Computed values

formula; symmetry; system; expt.; theory; remark; result
Zr₆AuBi₂; P31m; -; -; r2SCAN meta-GGA; -; "lattice constant a 7.911 Å; lattice parameter c 3.834 Å"
Ir₂Si; Pnma; Si-site Co (Co_Si), 1 in 8; -; r2SCAN meta-GGA; -; substitution energy 2.13 eV
TiHfCN; P4mm; C-site B (B_C) (site 1 of 3), 1 in 12; -; HSE06 hybrid DFT; -; substitution energy 1.18 eV
Ba₂Ag₄Sn₂SeS₅Te₂; P1; -; -; DFT (PBEsol); -; "directional harmonic mean hole mass ⟨1/m_h*⟩⁻¹ 0.478 m₀; formation energy referenced to the P1 phases of BaAg₂SnSe₃Te and BaAg₂SnS₃Te 1.918 meV/atom"
B5N4P; I-4m2; -; -; GFN1-xTB (tight binding); -; "Hill-averaged shear modulus G_H 272.4 GPa; isotropic Young's modulus in the Voigt–Reuss–Hill (VRH) scheme 634.6 GPa; elastic constant C11 719.1 GPa; elastic constant C12 54.32 GPa"
Ba₂AgSbO₆; I4/m; -; -; r2SCAN meta-GGA; -; "Hill-averaged shear modulus G_H 43.27 GPa; isotropic Young's modulus in the Voigt–Reuss–Hill (VRH) scheme 115.1 GPa; elastic constant C11 216.3 GPa; elastic constant C12 83.40 GPa; elastic constant C13 83.06 GPa; elastic constant C33 122.9 GPa"
ZnBi₂O₆(112̄0) surface; P3̄1m; 8.2 Å film; -; DFT-LDA; -; ionization potential (IP) 7.95 eV
ScNi₂Ge₂; I4/mmm; -; -; DFT (PBEsol); -; enthalpy of formation -0.64 eV atom⁻¹
SrAlGa₅; P4mm; -; -; optB88-vdW; doubtful: it includes the strain energy of another functional's geometry; enthalpy of formation -0.26 eV atom⁻¹
MgC2; -; (110) film, about 14 Å thick, with Si for the outermost C; -; WC; -; electron affinity 3.85 eV
TiNi₄P₂(001) surface; P4₂/mnm; 8.8 Å film; -; r2SCAN+rVV10; -; WF 4.78 eV
AsSeCl; P21/m; -; -; rev-vdW-DF2; -; theoretical E_g^dir 1.135 eV
LaO₂; P1̄; -; -; SevenNet-l3i5 (machine-learned potential); -; volume 16.5 Å^3/atom
PdSeO3; C2/m; sheet, 1 layer; PdSeO3 (P21/m): optical gap = 2.71 eV (nanostructure, 2 layers, UV-vis absorption); HSE06 hybrid DFT; -; theoretical E_g 1.89 eV
Hf5NbN6; P-6m2; -; -; HSE06 hybrid DFT; -; density of states within about 0.4 eV of the Fermi energy 0.210 states/eV per atom
InGaWO6; P-421m; (100) surface, 7.0 Å film; -; HISS+SOC; doubtful: the cells may differ in a second way, such as a distortion that only some of them made, so their differences needn't come from the stated change; theoretical E_g^dir 4.753 eV
CdHg₃Zn₃Te₇; R3m; neutral Hg antisite on the Zn site (Hg_Zn) (site 2 of 3), 42-atom cell, from the pure elements; -; PET-OMAD-S (machine-learned potential); -; defect formation enthalpy ΔH_f 0.45 eV
corundum-type V₂O₃; -; vanadium-site Pb (Pb_V), 1 in 16; -; MS1; doubtful: it includes the strain energy of another functional's geometry; substitution energy 5.51 eV
LaC₈; P6/mmm; -; -; PET-MAD-S 1.6 (machine-learned potential); -; volume 11.3 Å^3/atom
Rb₂NaHgF₆(100) surface; I4/m; 9.2 Å film; -; DFT (PBEsol); -; WF 7.09 eV
ZnInNO(100) surface; Pca2₁; 14.7 Å film; -; r2SCAN+D3(BJ)-ATM; -; ionization potential (IP) 5.53 eV
HgZn₅S₆; P3m1; S-site P (P_S) (site 5 of 6), 1 in 24; -; DFT (PBEsol); doubtful: the moment doesn't fit the electron count, so bands are partly filled on this k-mesh; "total spin moment per cell 0.556 μ_B; maximum local spin moment 0.108 μ_B"
WTiC2; P31m; Nb substituting for Ti (3-fold site), 1 in 9; -; r2SCAN meta-GGA; -; density of states within about 0.4 eV of the Fermi energy 0.417 states/eV per atom
AgSbTe2; I41/amd; Ge substituting for Sb, 1 in 8; -; PET-OMat-S (machine-learned potential); doubtful; substitution energy 0.08 eV